Calculated properties

compound	space group	case	method	electron affinity [eV]	experiment
ordered Sc0.5Al0.5N(11-20) surface	R-3m, rhombohedral	7.6 Å thick film	GGA-PBEsol	3.1	-
ordered GaP0.8As0.2(0 1 0) surface	Cm, monoclinic	5.8 Å thick film	HSE06@PBE	4.7	-
yttrium sesquioxide(0 1 0) surface	Pccn, orthorhombic	12.1 Å thick film	GGA-PBE	1.8	Y2O3 (Ia-3): electron affinity = 1.84 eV
SrCdF4(11-20) surface	R-3m, rhombohedral	5.9 Å thick film	GGA-PBEsol	2.7	-
monoclinic gallium sesquioxide(1 0 0) surface	-	11.9 Å thick film	LDA	5.2	electron affinity = 4 eV (single crystal, (100) face, photoemission spectroscopy)
Sr2HfZrO6(1 0 0) surface	I4/m, tetragonal	5.7 Å thick film	optB88-vdW	1.3	-
stishovite (silicon(IV) oxide)	-	(0 0 1)-oriented surface, 6.7 Å thick film	r²SCAN	4.1	SiO2 (phase not stated): electron affinity = 0.9 eV
dimagnesium germanide	-	(111)-oriented slab, thickness of about 11 Å, with substitution of the outermost Mg by Be	GGA-PBEsol	4.6	-
HfZrO4	P21	(100) surface, 5.1 Å film	WC	3.8	-
ordered Hf0.2Zr0.8O2(1 0 0) surface	I4/m, tetragonal	8.0 Å thick film	PBE0@PBE	2.5	-
stannic sulfide(1 1 0) surface	I-42d, tetragonal	7.6 Å thick film	GGA-PBE	4.7	SnS2 (P-3m1): electron affinity = 4.16 eV (single crystal, 300 K, slight surface contamination, possible band bending, XPS and IPES)
ordered In0.5Ga0.5As(11-20) surface	R3m, rhombohedral	8.4 Å thick film	GGA-PBE	4.0	-